## cubic boron monophosphide
PBE+D2 results
calculated minimum direct band gap: 3.432 eV
lab value: BP (F-43m): smallest direct gap 4.25 eV (film, photo- and electroreflectance)

## rhombohedral germanium(II) telluride, +3% isotropic strain within the (11-20) plane
PBE0@PBE results
calculated minimum direct band gap: 1.397 eV

## disodium telluride (No. 225)
PBE0@PBE results
calculated minimum direct band gap: 3.494 eV

## Cd$_{2}$MgS$_{3}$ (No. 44)
GGA-PBE results
calculated minimum direct band gap: 1.689 eV

## ScAlN2 (P-4m2), +2% biaxial strain in the (001) plane
LDA results
calculated minimum direct band gap: 2.736 eV

## NaInSe2 (R-3m), -1.2% biaxial strain in the (0001) plane
HSE06@PBE results
calculated minimum direct band gap: 2.083 eV

## ordered In$_{0.5}$Al$_{0.5}$N (No. 160), +1.6% isotropic strain within the (0001) plane
HSE06@PBE results
calculated minimum direct band gap: 1.904 eV
lab value: In0.5Al0.5N (alloy, wurtzite, P63mc): optical gap 2.56 eV (film, sputtered on sapphire, degenerate n-type 10^20-10^21 cm-3, Burstein-Moss shifted)

## boron nitride (No. 216), +2% biaxial strain in (111), no Poisson relaxation
HSE06@PBE results
calculated minimum direct band gap: 10.21 eV
lab value: BN (hexagonal (h-BN), P63/mmc): smallest direct gap 6.4 eV (film, 300 K, photocurrent spectroscopy)